First-principles data

[DFT (PBE)] rock-salt indium nitride (space group Fm-3m): Voigt–Reuss–Hill shear modulus = 95.98 GPa, Young's modulus E in the Hill approximation = 240.3 GPa, relative energy vs. the wurtzite polymorph = 221.2 meV/atom, Poisson's ratio νH in the Hill approximation = 0.252, longitudinal sound velocity vl (polycrystalline) = 5.920 km/s, polycrystalline transverse sound velocity = 3.409 km/s
[MACE-MPA-0 (machine-learned potential)] norsethite BaMgC2O6 (space group R-3m): bulk elastic modulus = 68 GPa; vs measured: BaMgC2O6 (R-3c): bulk modulus = 66.2 GPa (single crystal, single-crystal X-ray diffraction in a diamond-anvil cell)
[DFT (PBEsol)] Hf3Ti3NiAl2 (space group Amm2): electronic DOS g(EF) = 1.118 states/eV per atom
[DFT (PBEsol)] tetragonal ordered Ge0.5Si2.5N4 (space group I-4), +2% biaxial strain in the (110) plane: volume per atom = 10.2 Å³/atom